Calculated properties

r2SCAN+rVV10 predicts that orthorhombic AlB3N4 (space group Imm2) (at 1 GPa) has a mean atomic volume of 9.6 Å³ per atom.
DFT-PBE predicts that cubic KNaGeF6 (space group F-43m) (-1% biaxial strain in the (001) plane) has a mean atomic volume of 15.6 Å³ per atom.
SevenNet-l3i5 (machine-learned potential) gives orthorhombic RuCoTiSi6 (space group Imm2) a mean atomic volume of 14.6 Å³ per atom.
PET-OMat-S (machine-learned potential) predicts that tetragonal Ag2Li4BiSb (space group P4/nmm) has a mean atomic volume of 18.9 Å³ per atom.
DFT-PBE predicts that rhombohedral Al3B2As3Bi2 (space group R3m) (at 4 GPa) has a mean atomic volume of 21.6 Å³ per atom.
DFT (r2SCAN) predicts that NaCd2 (space group Fd-3m) has a mean atomic volume of 24.3 Å³ per atom.
revTPSS gives SnPbGe2 (space group R3m) (+1% uniaxial strain along [0001]) a mean atomic volume of 30.7 Å³ per atom.
DFT-PBEsol predicts that vacancy-ordered double perovskite rubidium hexabromostannate (at 2 GPa) has a mean atomic volume of 30.0 Å³ per atom.
DFT (r2SCAN) gives rhombohedral PbGe4Se3Te2 (space group R3m) (+2.4% biaxial strain in the (0001) plane) a mean atomic volume of 27.0 Å³ per atom.
DFT-PBE gives trigonal Al3P2As (space group P3m1) a mean atomic volume of 21.8 Å³ per atom.
DFT-PBEsol predicts that rhombohedral Co2NiCu2 (space group R3m) (-1% biaxial strain in the (0001) plane) has a mean atomic volume of 10.6 Å³ per atom.
MACE-MPA-0+D3(BJ) (machine-learned potential) predicts that trigonal Sn2S3Se (space group P3m1) has a mean atomic volume of 23.3 Å³ per atom.
DFT-PBEsol gives orthorhombic Cs2MnTe2 (space group Ibam) (-1.5% uniaxial strain along [010]) a mean atomic volume of 41.7 Å³ per atom. In the lab, unstrained Cs2MnTe2 (Ibam) shows a volume of 43.20 Å³/atom (diffraction).
DFT (r2SCAN) predicts that trigonal CdZnTe2 (space group P3m1) has a mean atomic volume of 31.9 Å³ per atom.
DFT-PBEsol predicts that delafossite LuAgO2 (+0.5% uniaxial strain along [11-20]) has a mean atomic volume of 15.5 Å³ per atom.
DFT-PBE predicts that monoclinic AlZrTaC3 (space group C2/c) has a mean atomic volume of 11.4 Å³ per atom.